DFT results

Q: What does GW (G0W0 from PBE) give for fluorite-type strontium chloride in Fm-3m (-4.5% (001) biaxial strain, out-of-plane dimension fixed)?
A: The calculated lowest direct band-gap energy E_dir is 7.724 eV.
Measurements on unstrained SrCl2 (Fm-3m) find a band gap of 7.5 eV (Cl K and L2).

Task: estimate the r2SCAN result for rocksalt zinc sulfide.
Answer: cell volume per atom 16.2 Å^3/atom
Experiment gives ZnS (16-layer polytype, P63mc) a volume of 19.78 Å³/atom (diffraction).

Q: What does M06-SX give for 1T-SiTe2 in P-3m1 (+2.4% biaxial strain in the (0001) plane)?
A: The calculated E_gap is 0.00 eV.

Q: What does AM05 give for AgIn2AsS2 in I-4m2 (at a pressure of 1 GPa)?
A: The calculated E_gap is 0.00 eV.